First-principles data

compound, space group, case, functional, remark, result, measured
Ga₂Te₃ (digallium tritelluride), "Imm2, no. 44", -, r2SCAN+rVV10, -, shear modulus 19 GPa; Young's modulus E 47 GPa, -
O₄SiSn, "I4₁/amd, no. 141", -, DD-r2SCANH with spin-orbit coupling, -, theoretical energy band gap 5.8 eV, -
N₂RbTa, "I4̄2d, no. 122", -, DFT-r2SCAN, -, net magnetic moment μ 0.0 μ_B/atom, -
LaSSe, "P2₁/c, no. 14", -, G0W0@r2SCAN (with r2SCAN's spin-orbit coupling added), -, "theoretical lowest direct energy gap at the G0W0 level including spin–orbit interaction 1.83 eV; theoretical Eg,dir − Eg (G0W0+SOC) 1.34 eV", -
Sr2AuO3, Immm, -, DFT-r2SCAN, -, compression modulus 97 GPa, -
ScAlO₃ (scandium aluminate), "R3m, no. 160", -, HSEsol, -, theoretical smallest valence-to-conduction band separation at the same k-point 6.33 eV; density 3.93 g/cm³; formation energy ΔEcp relative to the most competing phases 56 meV/atom, "ScAlO3 (perovskite, Pnma): density 4.28 g/cm³"
ScHfN2, P4/nmm, spin-orbit: if heavy, "the Boltzmann equation for a metal (r2SCAN, scaled by Ziman's formula, with PBEsol's spin-orbit correction)", -, "ρph(77 K) from Ziman's formula (r2SCAN, with any SOC correction) 1.21 μΩ·cm", -
antifluorite dirhodium phosphide, -, spin-orbit: if heavy, DFT-r2SCAN, -, "r2SCAN resistivity of a square wire of width 8 nm at 300 K, including any spin-orbit correction 16.0 μΩ·cm", -
NaNbTe2, P63/mmc, -, G0W0@r2SCAN, -, "onset of fast impact ionization (II) by conduction electrons in one-shot GW 2.5 eV; theoretical Eg (G0W0, as used in the ionization rates) 0.83 eV; fast impact ionisation onset E_onset for holes (G₀W₀) 3.3 eV; G_0W_0 lifetime τe at E − E_CBM = 15 eV 0.44 fs", -
NbO₄Ta, "C2/m, no. 12", temperature: 300, Boltzmann equation in the hybrid HSE06, -, "average κL at 300 K (HSE06, BTE) 11.57 W/m·K; lowest principal lattice thermal conductivity (LTC) at 300 K from an HSE06 phonon BTE calculation 9.16 W/m·K; κL,max/κL,min at 300 K (HSE06, BTE) 1.67; average phonon broadening relative to mode frequency at 300 K from the BTE with the HSE06 hybrid functional 1.12 %; relative coherence contribution to the lattice thermal conductivity at 300 K (BTE, HSE06) 1.88 %", -
Mo3O7F2, Amm2, -, DFT-r2SCAN, -, 555 nm reflectivity contrast between light polarizations 24 points, -
AgInTe₂ (silver indium telluride), "I4̄2d, no. 122", temperature: 300, DFT-r2SCAN, -, "κph ∥ c (300 K, BTE, r2SCAN) 2.04 W/m·K", "thermal conductivity 1.57 W/(m K) (polycrystal, 295 K, less the electrons' part, laser flash)"
Al₂C₅N₂Si₅, "R3m, no. 160", -, DFT-r2SCAN, -, shear modulus 175 GPa; Young's modulus E 416 GPa, -
KTlGa2Te3, C2/m, (001) surface, r2SCAN+rVV10, -, surface energy σ 0.3 J m-2, -
rutile-type zinc difluoride, -, "temperature: 900, bands: hse06, carriers: holes, doping: 19", strained cells' stresses (r2SCAN), -, input longitudinal modulus for the AMSET calculation 166 GPa, -
LiY2Mg2AlB12, Pnma, -, DFT-r2SCAN, -, enthalpy of formation -0.4 eV/atom, -
SbScSe₃, "Pnma, no. 62", -, r2SCAN+rVV10, -, net magnetic moment μ 0.0 μ_B/atom, -
B₁₂Ta₃W₂, "R3̄m, no. 166", -, DFT-r2SCAN, -, shear modulus 196 GPa; Young's modulus E 487 GPa, -
Cu₅Li₂S₅, "R3m, no. 160", -, DFT-r2SCAN, -, shear modulus 21 GPa; Young's modulus E 56 GPa, -
GeO₁₄Si₃Y₄, "Pm, no. 6", temperature: 300, Boltzmann equation in r2SCAN, -, "average lattice thermal conductivity at 300 K (r2SCAN) 6.6 W/m·K; lattice thermal conductivity along the least conductive direction at 300 K (BTE, r2SCAN) 6.28 W/m·K; κL anisotropy (max/min) at 300 K from the r²SCAN phonon BTE 1.12; average phonon linewidth-to-frequency ratio at 300 K from the Boltzmann transport equation with r2SCAN 1.65 %; relative coherence contribution to the lattice thermal conductivity at 300 K (BTE, r2SCAN) 5.30 %", -
Si₂Te₃ (disilicon tritelluride), "C2, no. 5", -, DFT-HSE06, -, cell volume per atom 36 Å^3/atom, -
layered LiCrO2, R-3m, -, r2SCAN+U, -, density 4.33 g/cm³; formation energy ΔEcp relative to the most competing phases -139 meV/atom, -
N₂Ti₃, "Pnma, no. 62", -, DFT-r2SCAN, -, enthalpy of formation -1.7 eV/atom, -
Be₅O₆Zn, "P31m, no. 157", temperature: 300, DFT-HSE06, -, "maximum directional lattice thermal conductivity κ_lat at T = 300 K (BTE with HSE06 force constants) 47.00 W/m·K; direction-averaged LTC in the isotopically pure limit at 300 K (phonon BTE at the HSE06 level) 45.73 W/m·K; fraction of the scattering of heat-carrying phonons arising from four-phonon (4ph) processes in an HSE06 Boltzmann transport calculation at 300 K 3.3 %; Λ50 at 300 K (phonon BTE, HSE06) 124.2 nm; phonon thermal conductivity along a at 300 K from the BTE with HSE06 force constants 42.56 W/m·K; lattice thermal conductivity along the b axis at 300 K from the Boltzmann transport equation with HSE06 42.56 W/m·K", -
BrH₂PrS₂, "P2₁/m, no. 11", -, DFT-HSE06, 4f levels left out, theoretical smallest valence-to-conduction band separation at the same k-point 3.54 eV; theoretical SOC-corrected band gap 3.51 eV, -
As₅Ge₅P₁₆, "P1̄, no. 2", -, r2SCAN+rVV10, -, net magnetic moment μ 0.0 μ_B/atom, -
Ge₂RaTe₅, "Fd3̄m, no. 227", -, r2SCAN+rVV10, -, cell volume per atom 39 Å^3/atom, -
In6HfS8, Fm-3m, -, "r2SCAN+rVV10, for the best-conducting or the mean polarisation", -, lowest plasmon energy (best-conducting or mean polarization) 1.69 eV, -
F₆MoO₂Te, "Cm, no. 8", -, DFT-HSE06, -, theoretical smallest valence-to-conduction band separation at the same k-point 5.13 eV; theoretical SOC-corrected band gap 4.37 eV, -
Mg2BeP2, P63/mmc, -, r2SCAN with independent particles and G0W0's gap, -, polarization anisotropy of the absorption onset 0.25 eV; ε∞ (IPA) 6.46; maximum theoretical power conversion efficiency (PCE) of a solar absorber layer 500 nm thick 1.3 %; linear absorption coefficient at a wavelength of 589 nm 0.00 per μm, -
O₃SrZn₂, "Imm2, no. 44", -, DFT-r2SCAN, -, compression modulus 105 GPa, -
Lu₇SbSe₇, "F4̄3m, no. 216", -, "r2SCAN, from the optical spectrum", -, free-carrier plasma frequency ωp 3.88 eV, -